DFT results

r²SCAN+D3(BJ) run on I-copper tungsten sulfide [I-42m] finished: V/N = 20.9 A^3/atom
MACE-MPA-0 (machine-learned potential) run on dimolybdenum nitride (Mo2N) [R-3m] finished: V/N = 11.9 A^3/atom [experimental value: Mo2N (I41/amd): volume 11.76 Å³/atom (diffraction)]
MACE-MPA-0 (machine-learned potential) run on B1 silicon carbide finished: V/N = 8.5 A^3/atom [experimental value: SiC (24-layer polytype, R3m): volume 10.37 Å³/atom (diffraction)]
SevenNet-l3i5 (machine-learned potential) run on IrPtSi2 [P2_1/m] finished: V/N = 15.1 A^3/atom
DFT (LDA) run on Ge3C [P3m1] finished: V/N = 16.6 A^3/atom
PET-OMAD-S (machine-learned potential) run on CdZnS2 [P3m1] finished: V/N = 21.9 A^3/atom
DFT (LDA) run on Ti2Se3Te [P3m1] finished: V/N = 22.3 A^3/atom
MACE-MPA-0+D3(BJ) (machine-learned potential) run on cuprous oxide (Cu2O) [Pn-3m] finished: V/N = 12.8 A^3/atom [experimental value: volume 12.96 Å³/atom (diffraction)]
PET-OMat-S (machine-learned potential) run on LiAg2 [P2/m] finished: V/N = 16.7 A^3/atom
DFT-PBEsol run on ordered Sb2S1.5Te1.5 [Cm] finished: V/N = 27.5 A^3/atom
DFT-PBEsol run on LaTiGe2 [Cmcm] finished: V/N = 21.0 A^3/atom
PBE+D3(BJ) run on ordered Sn0.5Ge0.5Sb2Se4 [Cm] finished: V/N = 25.9 A^3/atom